Calculated properties

At the DFT-PBE level, a (11-20) slab of trigonal AuCoAs2 (gold cobalt arsenide) (P-3m1) (d_slab = 7.7 Å) shows an electron work function of 4.88 eV.
According to DFT (LDA), orthorhombic cesium strontium bromide (CsSrBr3) (Pnma) has a computed smallest valence-to-conduction band gap at the same k-point of 4.368 eV.
According to PBE+D3(BJ), a sheet of ZrSeTe (P-3m1) (1 layer) has a DOS within ~0.2 eV of EF of 0.267 states/eV per atom.
According to DFT-PBEsol, a neutral vacant Cu site (site 3 of 6) in tetragonal ordered Cu2Sb0.75As0.25 (P4mm) (calculated in a cell of 24 atoms) has an avg. 1NN radial relaxation around the defect (+ outward, − inward) of -0.037 angstrom and a greatest distance moved by any host atom of 0.092 angstrom.
According to revTPSS, SnGe3O8 (C222) has a ΔE_mix vs. I41/amd SnO2 and I41/amd GeO2 of 29.63 meV/atom.
At the DFT-PBEsol level, a (10-10) film of ZnO (about 8 Å thick, with Te for the outermost O) shows an average nearest-neighbor distance of 2.065 angstrom, a vertical distance between the top and bottom atoms of 8.882 angstrom and a substituent–host nearest-neighbor distance in the film of 2.634 angstrom.
At the DFT-PBEsol level, orthorhombic NaO4Cl (Cmcm) shows a unit-cell parameter a of 7.086 angstrom, a length of lattice vector b of 6.427 angstrom, a cell parameter along the c axis of 7.106 angstrom, a crystallographic density Dx of 2.513 g/cc, an average nearest-neighbor distance of 1.611 angstrom and a shortest interatomic contact of 1.453 angstrom. In the lab, NaO4Cl (Cmcm) shows a = 7.085, b = 6.526, c = 7.048 Å (diffraction, on the paper's own axes) and a density of 2530 kg/m³.
At the DFT-PBE level, a (110) slab of orthorhombic HfIrSi2 (hafnium iridium silicide) (Pmn21) (d_slab = 9.9 Å) shows a surface energy γ of 1.32 J/m^2.
According to SCAN, the (001) surface of rock-salt NaF (Fm-3m) (13.9 Å film) has an ionisation energy of 7.23 eV.
At the DFT-PBE level, monoclinic silver telluride (remark: doubtful) shows a DOS within ~0.4 eV of EF of 0.079 states/eV per atom.
According to DFT (LDA), the (110) gamma-titanium aluminide surface (P4/mmm) (d_slab = 6.0 Å) has a surface energy γ of 1.99 J/m^2.
According to DFT (LDA), the (11-20) rhombohedral ordered Cd0.5Hg0.5S0.5Te0.5 surface (R3m) (d_slab = 6.6 Å) (remark: doubtful: it includes the strain energy of another functional's geometry) has a surface energy γ of 0.32 J/m^2.
According to EAM (force field), TaW (Cmm2) has an average volume per atom of 16.8 Å3/atom.
According to DFT-PBEsol, substitutional N on the S site (site 5 of 7) in trigonal ordered W0.5Mo0.5S1.75Te0.25 (P3m1) (1 in every 21 substituted) (remark: doubtful: it includes the strain energy of another functional's geometry) has an energy of substitution of 1.44 eV.
At the DFT-PBEsol level, a (001) slab of orthorhombic AgCu2Sn intermetallic (Cmcm) (d_slab = 11.0 Å) shows a surface energy γ of 0.97 J/m^2.
At the RPBE level, trigonal Cd2Ni5Zn5 intermetallic (P-3m1) shows an average volume per atom of 14.7 Å3/atom.
At the DFT-PBE level, the (010) orthorhombic ordered Ge0.5Si0.5O2 surface (Cmmm) (d_slab = 15.3 Å) (remark: doubtful: it includes the strain energy of another functional's geometry) shows a surface energy γ of 0.91 J/m^2.
According to vdW-DF-cx, the (110) orthorhombic BPC2 surface (P2221) (d_slab = 11.4 Å) (remark: doubtful: it includes the strain energy of another functional's geometry) has a surface energy γ of 2.50 J/m^2.
According to PET-OMAD-S (machine-learned potential), monoclinic ordered In0.8Al0.2P0.4As0.6 (Cm) has a heat of formation of -0.25 eV atom⁻¹.
According to DFT-PBE, substitutional Sb on the Si site in rhombohedral ordered MgSn0.5Si0.5O3 (R3) (1 in every 4 substituted) has a cell spin magnetic moment of 0.926 μ_B and a highest spin magnetic moment among all atomic sites of 0.129 μ_B.
According to PBE+D3(BJ), the (11-20) surface of wurtzite GaP (P63mc) (5.7 Å film) (remark: doubtful: it includes the strain energy of another functional's geometry) has a surface energy γ of 0.97 J/m^2. As measured, GaP (F-43m) has a surface energy of 0.94 J/m² ((110) face, fracture energy, fracture experiments).
At the DFT-PBEsol level, the (11-20) rhombohedral ordered Ga0.5Al1.5O3 surface (R-3) (d_slab = 7.3 Å) shows an average nearest-neighbor distance of 1.812 angstrom, a distance between the top and bottom atomic planes of the slab of 6.696 angstrom and a shortest interatomic contact of 1.703 angstrom.
According to rev-vdW-DF2, a sheet of WMoO6 (Pm) (2 layers) has an average nearest-neighbor distance of 1.787 angstrom, a vertical distance between the top and bottom atoms of 13.57 angstrom and an average spacing between adjacent layers of 7.213 angstrom.
At the PET-OMat-S (machine-learned potential) level, rhombohedral CSi3 (R3m) shows an average volume per atom of 14.8 Å3/atom.
According to DFT (r2SCAN), monoclinic cadmium aluminum selenide (CdAl2Se4) (C2) has an average volume per atom of 26.0 Å3/atom. Measurements on CdAl2Se4 (I-4) find a volume of 25.20 Å³/atom (diffraction).
At the DFT-PBEsol level, a neutral C-on-Sn antisite (site 1 of 2) in triclinic Sn2Si7C (P1) (calculated in a cell of 30 atoms) shows an avg. 1NN radial relaxation around the defect (+ outward, − inward) of -0.533 angstrom and a greatest distance moved by any host atom of 0.578 angstrom.
At the r2SCAN+D3(BJ) level, a sheet of 2H-SnS2 (P-3m1) (5 layers) shows an EA of 5.23 eV. Experimentally, SnS2 (P-3m1) has an electron affinity of 4.16 eV (single crystal, 300 K, slight surface contamination, possible band bending, XPS and IPES).
According to DFT-PBEsol, In2AgSn (P4/mmm) has a computed energy band gap of 0.00 eV.
According to MACE-MPA-0 (machine-learned potential), a neutral vacant Hf site (site 3 of 3) in orthorhombic ordered Hf1.5Zr0.5CN (Pmm2) (vs. pure elements, 32 atoms/cell) has a defect formation energy of 4.77 eV.
At the PBE+D3(BJ) level, a sheet of NbMoS4 (Cm) (3 layers) shows a cleaving energy of 0.62 J/m^2.
At the PET-OMat-S (machine-learned potential) level, rhombohedral Ga3AlBAs5 (R3m) (remark: doubtful: the cell and its end members may not have kept one structure) shows a ΔE_mix vs. R3m Ga4BAs5 and R3m Al4BAs5 of 3.561 meV/atom.
At the DFT-PBEsol level, substitutional N on the O site (next to 2 Ga) in rhombohedral InGaO3 (indium gallium oxide) (R32) (1 in every 24 substituted) shows a unit-cell parameter a of 5.282 angstrom, a cell parameter along the c axis of 13.89 angstrom, a mean dopant–neighbour distance over the 2 closest atoms of 1.977 angstrom and a relative change in volume per atom of 0.427 %.